Simulation summary

crystal & symmetry & system & functional & remark & mean atomic volume [Å3/atom] & experiment \\
\hline
simple cubic arsenic & - & - & SevenNet-0 (machine-learned potential) & - & 20.3 & As (R-3m): volume = 21.30 Å³/atom (4 K, diffraction) \\
NaLi2F3 & I4/mmm & -2% uniaxial strain along [001] & SevenNet-l3i5 (machine-learned potential) & - & 10.2 & - \\
ordered GaP$_{0.4}$As$_{0.4}$Sb$_{0.2}$ & No. 8 & (001) biaxial strain, ε = -4.5% & PBEsol & - & 21.3 & - \\
intermetallic PtAgCu$_{2}$ & No. 166 & +1.6% uniaxial deformation along [0001] & PET-OMAD-S (machine-learned potential) & - & 13.9 & - \\
MoWRh3Co3 & P-4m2 & - & SevenNet-0 (machine-learned potential) & - & 13.2 & - \\
cubic aluminium phosphide & - & - & PBE & - & 20.9 & - \\
Ba3 Ge1 Te4 & No. 221 & - & PBEsol & - & 39.2 & - \\
B1 yttrium monoselenide & - & under 0.5 GPa pressure & PBE & - & 23.9 & YSe (Fm-3m) at ambient pressure: volume = 23.76 Å³/atom (diffraction) \\
Nb1 S7 Se1 W3 & No. 6 & (001) biaxial strain, ε = +2% & PBE+D3(BJ) & - & 18.5 & - \\
Pb$_{3}$HfTi$_{2}$O$_{9}$ (lead hafnium titanium oxide) & No. 65 & - & BLYP & - & 13.7 & - \\
Rb2CrF6 & Fm-3m & +3% biaxial strain in the (001) plane & PBEsol & - & 17.3 & unstrained Rb2CrF6 (Fm-3m): volume = 17.20 Å³/atom (diffraction) \\
ordered Hf$_{0.75}$Zr$_{0.25}$O$_{2}$ & No. 115 & (001) biaxial strain, ε = -3% & PET-OMat-S (machine-learned potential) & - & 10.8 & - \\
TaVCN & R3m & - & PBE & - & 10.0 & - \\
Ge1 Ru1 S4 & No. 65 & under 2.5 GPa pressure & MACE-MPA-0 (machine-learned potential) & - & 18.3 & - \\
NiCo2S4 & Fd-3m & +0.75% biaxial strain in the (001) plane & CHGNet 0.3.0 (machine-learned potential) & - & 14.5 & - \\
GeSi2N4 & Pm & +0.5% uniaxial strain along [100] & GFN1-xTB (tight binding) & - & 11.8 & - \\
B4N3P & Pmm2 & - & GFN1-xTB (tight binding) & - & 10.3 & - \\
cubic BaTiO3 & Pm-3m & -1.2% biaxial strain in the (001) plane & PBE & - & 12.9 & unstrained BaTiO3 (Pm-3m): volume = 12.89 Å³/atom (diffraction) \\
Cs2FCl & R-3m & - & PBE+D3 & - & 36.0 & - \\
intermetallic AgIn & No. 12 & (001) biaxial strain, ε = -1.5% & PBEsol & - & 19.9 & - \\
InCu$_{3}$O$_{2}$ (indium copper oxide) & No. 3 & - & PET-MAD-S 1.6 (machine-learned potential) & - & 15.2 & - \\
In4GaAl2As7 & R3m & - & LDA & - & 25.5 & - \\
diamond cubic Si & Fd-3m & - & LDA & - & 19.8 & volume = 20.02 Å³/atom (diffraction) \\
HfZr$_{4}$TiN$_{6}$ (hafnium zirconium titanium nitride) & No. 8 & - & MACE-MPA-0 (machine-learned potential) & - & 11.7 & - \\
ordered Si$_{0.5}$Ge$_{0.5}$ & No. 51 & -1.6% uniaxial deformation along [001] & Tersoff (force field) & - & 21.1 & - \\
Sb2Te3 & R-3m & at 2 GPa & PBE+D3 & - & 31.3 & Sb2Te3 (R-3m) at ambient pressure: volume = 31.97 Å³/atom (302 K, diffraction) \\
α-quartz silicon dioxide & No. 154 & - & MACE-MPA-0 (machine-learned potential) & - & 13.4 & volume = 12.56 Å³/atom (diffraction) \\
InAg7O4 & C2/m & - & PBEsol & - & 17.7 & - \\
GeO$_{2}$ (germanium oxide) & No. 181 & - & PET-OMAD-S (machine-learned potential) & - & 16.4 & GeO2 (P42/mnm): volume = 9.22 Å³/atom (diffraction) \\
SnZn4S3Se2 & R3m & - & PBE & - & 24.4 & - \\
PI$_{3}$ (phosphorus triiodide) & No. 148 & -1.5% uniaxial deformation along [1$\bar{1}$00] & LDA & doubtful: this method may have relaxed the cell to another structure than the given one & 32.7 & - \\
intermetallic NiAg$_{2}$In & No. 156 & under 6 GPa pressure & RPBE & - & 17.2 & - \\